DFT results

- ordered Zn$_{0.5}$Cd$_{0.5}$Br$_{2}$ (space group P222$_{1}$, No. 17): DFT (PBEsol) volume 32 Å^3/atom
- C$_{4}$HfVW$_{2}$ (space group P4/mmm, No. 123): DFT (PBEsol) volume 10 Å^3/atom
- MgAu2Al (space group P63/mmc): BLYP volume 19 Å^3/atom
- Ni5Au (space group P4/mmm): optB88-vdW volume 12 Å^3/atom
- In4PAs3 (space group C2/m): PET-OMat-S (machine-learned potential) volume 23 Å^3/atom
- ordered Mo$_{0.5}$W$_{0.5}$Pt$_{4}$ (space group P4/m, No. 83): HSE03 volume 15 Å^3/atom
- Sb$_{3}$Sc$_{4}$Se (space group Pm$\bar{3}$m, No. 221): BEEF-vdW volume 25 Å^3/atom
- MoN$_{6}$TiZr$_{4}$ (space group P3m1, No. 156): r2SCAN meta-GGA volume 11 Å^3/atom
- GeNb$_{2}$SiTa$_{2}$ (space group P4mm, No. 99): r2SCAN+SOC volume 17 Å^3/atom
- ordered TaAs$_{0.5}$P$_{0.5}$ (space group Pmc2$_{1}$, No. 26): r2SCAN+SOC volume 17 Å^3/atom
- D022 VPt3 (space group I4/mmm): PET-OMat-S (machine-learned potential) volume 15 Å^3/atom; vs experiment: volume 14.36 Å³/atom (diffraction)
- Al$_{3}$PSb$_{2}$ (space group Imm2, No. 44): PET-OMat-S (machine-learned potential) volume 27 Å^3/atom
- AuBa$_{2}$Sb (space group Fm$\bar{3}$m, No. 225): PET-OMat-S (machine-learned potential) volume 36 Å^3/atom
- BiBr$_{3}$I$_{3}$Na$_{2}$Tl (space group P1, No. 1): DFT (PBEsol) volume 37 Å^3/atom
- Ag$_{2}$AuZr (space group Pmm2, No. 25): WC volume 18 Å^3/atom
- K$_{2}$O$_{4}$RbRe (space group I$\bar{4}$, No. 82), +1.6% isotropic strain within the (001) plane: LC-ωPBE volume 20 Å^3/atom
- AlIr$_{2}$SiSr$_{2}$ (space group P4mm, No. 99), -1.5% isotropic strain within the (001) plane: HSE12 volume 24 Å^3/atom
- 2H-Se$_{2}$W, -3% strain applied along the [11$\bar{2}$0] axis: rev-vdW-DF2 volume 20 Å^3/atom; vs experiment: unstrained Se2W (P63/mmc): volume 20.26 Å³/atom (diffraction)
- Al2YCNO (space group R-3m): r2SCAN meta-GGA volume 12 Å^3/atom
- trigonal BaSi2 (space group P-3m1): DFT-LDA volume 24 Å^3/atom; vs experiment: volume 25.20 Å³/atom (diffraction)
- Al$_{6}$CuPt (space group P4/mmm, No. 123): MACE-MPA-0 (machine-learned potential) volume 15 Å^3/atom
- ordered Cs$_{0.5}$Rb$_{0.5}$O (space group C222$_{1}$, No. 20): r2SCAN+D3(BJ)-ATM volume 24 Å^3/atom
- IrNiPt$_{2}$ (space group Pmmm, No. 47): r2SCAN meta-GGA (remark: doubtful) volume 14 Å^3/atom
- OSiTi$_{2}$ (space group R3m, No. 160): HSE12 volume 12 Å^3/atom